Crystal	Symmetry	Case	Theory	Remark	Result	experiment
ordered Hf₀.₅Zr₀.₅O₂	No. 7	point defect V_O, polar orthorhombic phase, Hf and Zr in alternate (001) planes, charge -1, spin 1/2, on the O site with 2 Hf and 2 Zr at a mean 2.19 Å, about C1 symmetry, nucleus: Zr with 6 O at 2.10 to 2.42 Å, with the most spin	PBEsol on HSE06 geometries	hardly checked against measurements for such a metal; the orbital term is left out, and may be large; the isotropic part lacks core polarization	axial ⁹¹Zr hyperfine coupling b (A∥ = a + 2b) 7.16 MHz	-
TiN	No. 225	type-B close-packed step edge with a triangular microfacet on the N-terminated (111) face, single-height step on vicinal (553) with 11.2 Å wide terraces, no reconstruction, PBEsol lowest-energy edge at midpoint chemical potentials, minimum coordination number 3 at N, N-deficient by 0.67 atoms per repeat unit with respect to the bulk and terraces, at the N site with coordination number 4 within 2.53 Å	GGA-PBEsol	-	outward displacement from the bulk site (normal to the vicinal surface) -0.15 Å; mean change in its bond lengths from the bulk -4.1 %	-
β-Si3N4	P63/m	B on Si's site next to a vacancy of N, charge 0, Cs symmetry, local vibrational mode: the only one, mainly a stretch of N-B	HSE06 at r2SCAN's lattice	may lie within the host's longitudinal optical band	harmonic wavenumber 1189 cm-1	-
decomposition of adsorbed SiF₂N(CH₃)₂ to adsorbed N(CH₃)₂ and adsorbed SiF₂ on Ni/Si-terminated NiSi(111)	-	-	harmonic transition-state theory on RPBE//rev-vdW-DF2	-	log10 of the forward rate constant in s⁻¹ (200 °C) 4.7; log10 of the forward rate constant in s⁻¹ (300 °C) 6.2; log10 of the forward rate constant in s⁻¹ (400 °C) 7.3; log10 of the backward rate constant in s⁻¹ (300 °C, per site at unit coverages) 3.9	-
capacitor stack at 0 V (film: wurtzite AlN (0001), both electrodes: W-terminated WN (0001))	-	idealized single-domain stack with sharp interfaces, film of 8 cation planes, its in-plane lattice imposed on WN (NiAs prototype)	PBEsol on r2SCAN+rVV10 geometries	the same calculation in HSE06 missed its lab check	electron barrier (interface that the polarization points away from) 1.87 eV; electron barrier (interface that the polarization points toward) 2.58 eV; hole barrier (interface that the polarization points away from) 2.37 eV; hole barrier (interface that the polarization points toward) 1.66 eV	-
gaseous WO2Br	-	10 Pa in N₂ carrier gas at 100 Pa	unimolecular rate theory on ωB97M(2)//PBE0-D3(BJ)	the same calculation in ωB97M-V missed its lab check on main-group rates	log10 of an upper bound on the total one-step unimolecular decomposition rate in s⁻¹ (100 °C) -43.1; log10 of an upper bound on the total one-step unimolecular decomposition rate in s⁻¹ (200 °C) -31.3; log10 of an upper bound on the total one-step unimolecular decomposition rate in s⁻¹ (300 °C) -23.7; log10 of an upper bound on the total one-step unimolecular decomposition rate in s⁻¹ (400 °C) -18.5	-
Si(110) surface with all other sites capped by H	-	band of the antisymmetric Si-H stretch of SiH3 bonded to Si (2 modes per cell) at the reacting site before the step Si2H5* → SiH* + SiH4(g) (at two bonded surface atoms (Si-Si2H5 and Si-H)), simulation cell of 1.3 nm²	rev-vdW-DF2	-	mean length of the stretching bonds 1.496 Å	-
*CoH(PF₃)₃ → *Co(PF₃)₃ + *H on CoSi₂(111) (Si-terminated)	-	-	RPBE//rev-vdW-DF2	this method puts whole depositions too far uphill	reaction energy (each species adsorbed separately) -0.19 eV	-
4H-SiC(0001), with one H on each top Si atom	-	C atom (in CHF2; bonded to H and 2 F, and to Si of the surface) of reacted CF2 (turned into CHF2 (with H from the slab, on Si)), coverage 1.02 per nm²	r2SCAN on r2SCAN+rVV10 geometries	other products may be lower	Bader charge of C (ground state) 0.52 e; Bader charge of C (with the core hole, counting its charge) 0.00 e; adsorbate's gain of Bader electrons with the core hole (which overstates the charge transfer) 0.27	-
gaseous CuCp(NMe3)⁺	-	doublet, cation of: (cyclopentadienyl)(trimethylamine)copper	ωB97X-D3(BJ)	-	shortest Cu-C distance (center to ligand) 2.091 Å; longest Cu-C distance (center to ligand) 2.902 Å; Cu-N distance 1.962 Å; Cp-Cu-N angle 149 degrees	-
amorphous TiO2 with 4.1 OH per nm²	-	tricarbonyl(trimethylenemethane)ruthenium adsorbed on a full inhibitor layer of 3-hexyne (bound by hexyne + H* → C6H11*; 2.7 per nm²), 1.46 nm² cell	transition-state theory on HSE06-D3(BJ)//r2SCAN+rVV10	not checked against measurements; one patch of a glass that a learned potential made; with estimated vibrations	log10 of the rate constant of molecular desorption in s⁻¹ (150 °C) 12.8	-
intermediate 2 of the aqueous Si(NH₂)₃-NHCH₃ + H₃PO₄ reaction (Si-N bond breaking, cluster model of SiCN)	-	3 further explicit waters, etchant at 1 mol/L, associative path; at this point: adduct	ωB97M-V/SMD//B3LYP-D4	-	Si-N Wiberg bond order (bond to the leaving group) 0.53; intrinsic atomic orbital charge on the central Si 1.75 e; intrinsic atomic orbital charge on the leaving N -0.64 e; Si-O Wiberg bond order (new bond) 0.72	-
InGaZnO₄ quenched into the amorphous state at 3 K ps⁻¹	-	O atom (bonded to 2 In and 1 Ga at 1.81 to 2.13 Å), non-defective cell, melt-quench realization 7	r2SCAN with semicore states	such values missed their lab check; a learned potential made the glass	quadrupole coupling C_Q of ¹⁷O 4.74 MHz	-
Al	No. 225	freestanding [110]-oriented nanowire, 0.76 nm in diameter,, 8 atoms/cell	r²SCAN	-	share of the bulk's bonds lost in the ideal cut (bonds of up to 3.38 Å) 33 %; share of undercoordinated atoms in the ideal cut 88 %	-
RhAl	No. 221	off-center N on the Rh site	GGA-PBEsol	not checked against measurements; may not be converged with the cell's size	formation energy relative to that of N's most stable site (extreme Rh-rich limit, where a native defect costs no energy) 0.00 eV; formation energy relative to that of N's most stable site (extreme Al-rich limit, where a native defect costs no energy) 0.00 eV; formation energy relative to that of N's most stable site (chemical potentials midway between their two extremes) 0.00 eV	-
hcp Ru (11-21)[1-100] symmetric tilt grain boundary containing Al	-	A = 0.84 nm² per solute	RPBE	only its sign in r2SCAN was checked against measurements	Rice-Wang change in the work of separation per solute atom (negative if embrittling) (solute at its most stable site on either fracture surface) -0.68 eV	-
reaction 3 Ir(acac)3(g) + 5 SiH4(g) → Ir3Si5(s) + 9/2 CH3CHCH2(g) + 9 CH2CO(g) + 9/2 C2H4(g) + 9/2 CO2(g) + 10 H2(g)	-	acac: acetylacetonate	ωB97M-V with measured sublimation enthalpies and rev-vdW-DF2's formation energy of the solid	this method missed its lab check	reaction enthalpy at 298 K 7.99 eV	-
Ba(OH)⁻ + OH channel of dissociative attachment to Ba(OH)₂ in the gas phase	-	-	ωB97M-V//ωB97X-D3(BJ)	not checked against measurements	thermochemical threshold energy at 0 K 3.92 eV	-
ZrO₂(-111) (monoclinic, hydroxylated, 4.5 bridging OH/nm²)	-	band of the O-H stretch of OH bonded to two Zr (5 modes per cell) at the reacting site before the step O-H* + HfCl4 → O-HfCl3* + HCl, simulation cell of 1.3 nm²	GGA-PBEsol	-	mean length of the stretching bonds 0.975 Å	-
individual Co atom on an uncovered GaAs(110) substrate	-	adsorbate–surface reactions permitted	r2SCAN+rVV10	this method missed its lab check; it reacts with the surface, and a lower structure may well be missing	binding energy against the free atom (positive if bound) 3.09 eV	-
beta-Ga2O3	C2/m	interstitial C, net spin 1 μB at charge -1 and 0 μB at charge -2	HSE	such energies were too low in their lab check	vertical photoionization energy (electron release from charge -2) 1.62 eV	-
gas-phase dissociation Zr(NHMe)(OMe)3 → Zr(NHMe)(OMe)2 + OCH3	-	-	PBE0-D3(BJ)//ωB97X-D3(BJ)	not checked against measurements	bond dissociation energy at 0 K 4.63 eV	-
gamma-MoNi₃	-	a < c < b	r²SCAN	-	lattice constant a 4.197 Å; lattice constant b 4.976 Å; lattice constant c 4.420 Å	a = 4.228, b = 5.064, c = 4.448 Å (diffraction, on the paper's own axes)
reactant complex of the gas-phase reaction HfCpCl3 + Si(OCH3)(OSiH3)3 → Hf(OSi(OSiH3)3)CpCl2 + CH3Cl	-	singlet; second reactant: a molecular model of a methoxy group; surface modeled: silica	r2SCAN-D4//ωB97X-D3(BJ)	not checked against measurements	enthalpy at 298 K relative to the separated reactants -52.3 kJ/mol	-
BF3 adsorbed on Mo(321)	-	-	r2SCAN+rVV10//rev-vdW-DF2	the same calculation in rev-vdW-DF2 missed its lab check	adsorption energy (negative if bound) -1.04 eV; formation energy (against HF(g), BH3(g) and H2(g)) -5.34 eV	-
SiF adsorbed on Co/Si-terminated CoSi(100)	-	A = 1.17 nm²	RPBE//rev-vdW-DF2	not checked against measurements	mean formation energy per adsorbate (11.9 per nm², against HF(g), SiH4(g) and H2(g)) -1.04 eV; mean formation energy per adsorbate (12.8 per nm², against HF(g), SiH4(g) and H2(g)) -0.92 eV; mean formation energy per adsorbate (15.4 per nm², against HF(g), SiH4(g) and H2(g)) -0.63 eV	-
gaseous Mg(acac)2(NH2Me)	-	acac: acetylacetonato	PBE0-D3(BJ)	-	shortest Mg-O distance (centre to ligand) 1.975 Å; longest Mg-O distance (centre to ligand) 2.016 Å; Mg-N distance (centre to ligand) 2.185 Å; intrinsic atomic orbital charge on the central Mg 1.64 e; Bader charge on the central Mg 1.77 e	-
F_i in a-Ga-Zn-O (Ga:Zn = 1:5)	-	fluoride when the charge is -1, F bridging Ga, Zn and Zn at 1.99, 2.05 and 2.27 Å respectively, Fermi level at the CB minimum, chemical potential set by ½F₂	HSE	a learned potential made the glass; not checked against measurements; one site in one model	formation energy (charge -1) -3.55 eV	-
reaction SiH₂(OH)-SiH₂OH + HF₂⁻ (Si-Si cleavage, aqueous, Si cluster model)	-	explicit solvation by 3 further H2O, 1 mol dm⁻³ etchant, associative mechanism as an alternative to the lowest route found	PBE0-D3(BJ)/SMD//B3LYP-D4	this method missed its lab check	Gibbs energy barrier at 25 °C (largest rise from the reactants or any minimum reached first) 77.8 kJ/mol	-
copper at the Σ3 (112)[1-10] symmetric tilt grain boundary in fcc rhodium	-	A = 0.71 nm² per solute	RPBE	the same calculation in r2SCAN missed its lab check	segregation energy from a substitutional site in bulk Rh (negative if bound) (most stable site) -0.12 eV	-
wurtzite AlN co-doped with Ti on 2.08% of cation sites and C on 2.08% of anion sites	-	σ = 0, single SQS configuration, Al₄₇TiCN₄₇	GGA-PBEsol	the same calculation in r2SCAN+rVV10 missed its lab check	electromechanical coupling kt² 7.7 %	-
In-Ga-Zn oxide (amorphous, 1:1:4 metal atomic ratio)	-	In atom (with a share of the trapped electrons; neighbours O at 2.06, 2.21, 2.29 and 2.31 Å; nearest metal Zn at 2.61 Å; 2.68 Å from the defect) at interstitial H (charge -1; as a hydroxyl; nearest metals Zn at 2.4 Å, Zn at 2.6 Å, Zn at 2.6 Å, Ga at 2.7 Å and In at 2.7 Å)	HSE06 on r2SCAN geometries	such values missed their lab check, which had only other elements; a learned potential made the glass; the structure isn't a minimum in HSE06; it may ionize in a larger cell; metals trap two of the electrons, and in HSE06 such forms are almost never as stable as charge +1	quadrupole coupling C_Q of ¹¹⁵In -383 MHz; field-gradient asymmetry η 0.38	-